Simulation summary

We ran PBE on a (010) surface slab of indium(III) antimonide (approximately 9 Å thick, with P on the outermost Sb sites) and found that its calculated band gap is 0.00 eV.
We ran HSE03 on wurtzite aluminum arsenide and found that its calculated band gap is 2.25 eV. When AlAs (F-43m) is measured, the band gap is 2.23 eV (4 K).